Calculated properties

When monoclinic C1 F1 La1 in C2/m is calculated with r²SCAN+rVV10, the cell volume per atom is 16 Å^3/atom. When tetragonal O6 Pb2 Re1 Ti1 in I4/m is calculated with r2SCAN meta-GGA, the cell volume per atom is 12 Å^3/atom. We ran GGA-PBE on orthorhombic Co2 Gd6 Sn1 in Immm and found that its cell volume per atom is 26 Å^3/atom. We ran HSE06 hybrid DFT on trigonal Au3 Rb1 Se2 in P-3m1 and found that its cell volume per atom is 32 Å^3/atom. Measurements on it find a volume of 28.17 Å³/atom (diffraction). When hexagonal Al3 Ni1 Zr2 in P6₃/mmc is calculated with r2SCAN meta-GGA, the cell volume per atom is 17 Å^3/atom. When tetragonal Ba2 F2 Fe2 O1 S2 in I4/mmm is calculated with r2SCAN meta-GGA, the cell volume per atom is 18 Å^3/atom. When it is measured, the volume is 18.03 Å³/atom (diffraction). When B2 PtAl in Pm-3m is calculated with GGA-PBE, the cell volume per atom is 15 Å^3/atom. When monoclinic C3 Cu1 Hg1 K1 N3 in C2/m is calculated with r²SCAN+rVV10, the cell volume per atom is 18 Å^3/atom. We ran r2SCAN meta-GGA on tetragonal Bi2 In1 Pd2 in P4/mmm and found that its cell volume per atom is 22 Å^3/atom. When orthorhombic Cu1 Lu1 Mg3 S5 in Cmcm is calculated with r2SCAN meta-GGA, the cell volume per atom is 18 Å^3/atom. We ran r2SCAN meta-GGA on ZrTaB8 in Amm2 and found that its cell volume per atom is 9 Å^3/atom. When monoclinic Ba1 Fe4 La3 O12 in Cm is calculated with r²SCAN+U, the cell volume per atom is 12 Å^3/atom. We ran r²SCAN+rVV10 on monoclinic Br5 Cs1 Hg2 in P2₁/m and found that its cell volume per atom is 34 Å^3/atom. Experiment gives Br5 Cs1 Hg2 (P21/m) a volume of 35.19 Å³/atom (diffraction). We ran r2SCAN meta-GGA on Mg3SiO4F2 in Pnma and found that its cell volume per atom is 11 Å^3/atom. Experiment gives it a volume of 10.38 Å³/atom (296 K, diffraction). We ran r²SCAN+U on Hg2GeO4 in Fddd and found that its cell volume per atom is 15 Å^3/atom. Experimentally, it has a volume of 14.35 Å³/atom (diffraction). When hexagonal Be2 N2 Zn1 in P6₃mc is calculated with GGA-PBEsol, the cell volume per atom is 8 Å^3/atom. When K5As4 in C2/m is calculated with r²SCAN+rVV10, the cell volume per atom is 31 Å^3/atom. When tetragonal Ga5 Ni1 U1 in P4/mmm is calculated with r2SCAN meta-GGA, the cell volume per atom is 17 Å^3/atom. Experimentally, it has a volume of 17.32 Å³/atom (diffraction). When NaCuF4 in P21/c is calculated with GGA-PBE, the cell volume per atom is 14 Å^3/atom. When tetragonal Cu1 O2 Sr1 in P4₂/mmc is calculated with r²SCAN+rVV10, the cell volume per atom is 13 Å^3/atom. When monoclinic N2 Re1 in P2₁/c is calculated with r2SCAN meta-GGA, the cell volume per atom is 11 Å^3/atom. When trigonal Ba2 Br1 Li1 O2 in P3m1 is calculated with r²SCAN+rVV10, the cell volume per atom is 24 Å^3/atom. When trigonal Au1 Cd4 in P-3m1 is calculated with r2SCAN meta-GGA, the cell volume per atom is 21 Å^3/atom. We ran GGA-PBE on orthorhombic Au2 Hg1 Rb2 in Ibam and found that its cell volume per atom is 40 Å^3/atom. We ran GGA-PBE on rhombohedral Cl3 Cr1 in R-3c and found that its cell volume per atom is 21 Å^3/atom. When Cl3 Cr1 (P3212) is measured, the volume is 22.60 Å³/atom (diffraction). We ran r2SCAN meta-GGA on MnGa2 in P4/mmm and found that its cell volume per atom is 16 Å^3/atom. We ran r2SCAN meta-GGA on cubic Mn2 N4 Si1 in Fd-3m and found that its cell volume per atom is 9 Å^3/atom. When K2AgBSe4 in P-1 is calculated with r²SCAN+rVV10, the cell volume per atom is 27 Å^3/atom. When tetragonal Bi1 Te1 Tl2 in I4/mcm is calculated with r2SCAN meta-GGA, the cell volume per atom is 33 Å^3/atom. We ran r²SCAN+rVV10 on rhombohedral Al2 S5 Zn2 in R-3m and found that its cell volume per atom is 19 Å^3/atom. When PdSe in P42/m is calculated with r2SCAN meta-GGA, the cell volume per atom is 20 Å^3/atom. In experiments on PdSe (P42/mbc), the volume is 19.50 Å³/atom (153 K, diffraction). We ran r²SCAN+rVV10 on Ra2BaBr6 in I4/mmm and found that its cell volume per atom is 39 Å^3/atom.